DFT results

compound	symmetry	system	experiment	method	remark	result
TiGaAl	P-6m2	on the lattice of ScGaAl	-	LDA	-	density of states N(E) averaged over approximately EF ± 0.2 eV 0.771 states/eV per atom; average Fermi velocity 3.242 10⁵ m/s
WAlO₄	Cmmm, No. 65	-1% biaxial strain in the (001) plane	unstrained WAlO4 (C2/m): volume = 9.78 Å³/atom (diffraction)	r²SCAN	-	V/N 9.8 Å^3/atom
HfPdGa	P6̄m2, No. 187	-	-	r²SCAN+SOC	-	formation energy per atom -0.70 eV/atom
NbRu7	Cmm2	-	-	r²SCAN	-	density 11.87 g/cm3; mean distance to the closest neighbouring atom 2.648 Å; length of lattice vector a 5.483 Å; unit-cell edge length b 8.657 Å; c-axis length 4.716 Å; average distance from the Nb site to its 12 nearest neighbors 2.714 Å
IrPS	P2₁3, No. 198	-	-	SCAN	doubtful: it includes the strain energy of another functional's geometry	formation energy per atom -0.91 eV/atom
ordered Sr₂Cd₀.₅Hg₀.₅As₂	Cm, No. 8	-	-	HSE06	-	computed lowest direct bandgap 0.863 eV
Al₂PbBr₆	R3, No. 146	-	-	rVV10	-	V/N 33.2 Å^3/atom
Cs₂AcLaSe₄	P2/m, No. 10	-	-	r²SCAN	-	computed electronic band gap 2.65 eV
TaNb₂Te₆H₃	Cm, No. 8	-	-	rVV10	-	compression modulus 44 GPa
Cs4ZnP2	R-3m	-0.8% biaxial strain in the (0001) plane	-	r²SCAN	-	length of lattice vector a 6.126 Å; c-axis length 27.56 Å; density 3.666 g/cm3; mean distance to the closest neighbouring atom 3.008 Å; shortest bond length from Cs to its first coordination sphere 3.546 Å; largest Cs–ligand distance in the first coordination shell 3.750 Å
CsAcTeSe	R3m, No. 160	-	-	r²SCAN	doubtful	hole effective mass mh* harmonically averaged over directions 0.780 m_0
ordered In₀.₂₅Al₀.₇₅Sb₀.₅As₀.₅	Amm2, No. 38	-	-	r²SCAN	-	me* 0.12 m_0
NiAl₂	Fm3̄m, No. 225	-	-	PBEsol	without LO-TO splitting	highest phonon wavenumber at q = 0 (without LO–TO splitting) 318 cm⁻¹
Cu₂ZnSiSe₂Te₂	Fmm2, No. 42	+1% uniaxial strain along [001]	-	PBEsol	-	lowest zone-centre optic mode frequency (negative when imaginary) 51.47 cm⁻¹
MnRu₄Ga₃	R3̄m, No. 166	-	-	PET-OMat-S (machine-learned potential)	not the ground state; without LO-TO splitting	highest phonon wavenumber at q = 0 (without LO–TO splitting) 230 cm⁻¹
In5N2As3	R3m	at 3 GPa	-	AM05	-	computed electronic band gap 0.00 eV
HfZrTiSe6	P312	at 0.5 GPa	-	PBEsol+DMFT	-	maximum long-time d-shell magnetic moment in the paramagnetic phase 0.000 μ_B; max. instantaneous d moment 1.451 μ_B
half-Heusler TiIrAs	-	-	-	LDA	without LO-TO splitting	highest phonon wavenumber at q = 0 (without LO–TO splitting) 260 cm⁻¹
LaCo2Ge2	I4/mmm	on the lattice of LaAu2Ge2	-	PBEsol	-	density of states N(E) averaged over approximately EF ± 0.2 eV 0.780 states/eV per atom; spin polarization near EF 15.69 %; largest local spin magnetic moment μ_spin 0.834 μ_B; ħω_p (directional average) 3.615 eV; ab-plane unscreened plasma frequency 3.515 eV; c-axis Drude plasma frequency 3.806 eV
ordered Mg₀.₂₅Zn₀.₇₅S	R3m, No. 160	on the lattice of MgZn3Se4	Mg0.25Zn0.75S (alloy, P63mc): band gap = 3.95 eV (film, 300 K, optical transmission)	vdW-DF-cx+U	-	computed electronic band gap 1.88 eV
Mo₃ZrSe₈	P3̄m1, No. 164	-	-	SOGGA	doubtful: it includes the strain energy of another functional's geometry	formation energy per atom -0.61 eV/atom
ScAuO₂	R3̄m, No. 166	-	-	r²SCAN	-	V/N 13.9 Å^3/atom
ordered Si₀.₂₅Ge₀.₇₅	Imm2, No. 44	-	-	PBEsol	-	frequency of the highest optical mode at Γ in the computed cell 388.0 cm⁻¹; enthalpy of mixing ΔH_mix with respect to pure P63/mmc silicon and P63/mmc germanium 8.685 meV per atom
InGeGaTe₃	I4mm, No. 107	+1% biaxial strain in the (100) plane	-	r²SCAN+SOC	doubtful: the average over energy may be far from the value at the Fermi level itself, and can even change the other way	density of states N(E) averaged over approximately EF ± 0.2 eV 0.338 states/eV per atom